First-principles data

Within r²SCAN, the (110) face of Hg2Mg (P4/nmm) is found to have a surface formation energy of 0.48 J/m2.
Within r²SCAN, FeRuSi2 (P2_1) is found to have an E_form of -0.45 eV atom⁻¹.
Within r²SCAN, the (010) face of Al2NiY (Cmcm) (no spin) is found to have a surface formation energy of 1.44 J/m2.
Al3Ge2Os2Tc (P4/mmm) was studied in Meep, on r2SCAN, where its dense L/S contrast of the mask equals 94.6 % and its mask's best-focus shift between two pitches equals 5.7 nm.
Measurements on LiFeO2 (alloy, Fm-3m) find a formation enthalpy of -1.945 eV/atom (solution calorimetry). Within r2SCAN+U, gamma-lithium iron(III) oxide (I4_1/amd) is found to have an E_form of -1.95 eV atom⁻¹.
Cu2HgSe2SiTe2 (C2) was studied in r2SCAN+rVV10 with independent particles and HSE06's gap, where its spread in the absorption edge across light polarizations equals 0.25 eV, its ion-clamped dielectric constant within the independent-particle approximation (IPA) equals 10.56, its theoretical maximum solar cell efficiency for a film 500 nm thick equals 25.4 % and its absorption coefficient at 589 nm equals 15.29 per μm.
Within r²SCAN, calcium scandate (Fd-3m) is found to have a pressure coefficient of the mean refractive index of 0.63 10⁻³ per GPa, a maximum stress-optic coefficient of 2.84 per TPa, a maximum M_2 (longitudinal acoustic mode) of 0.18 10⁻¹⁵ s³/kg and a largest Brillouin scattering figure of merit n⁷p²/ρv of 23.6 10⁻⁹ m² s/kg.
InS2SbSe (R-3m) was studied in r2SCAN+rVV10, where its V/N equals 24.4 Å³/atom.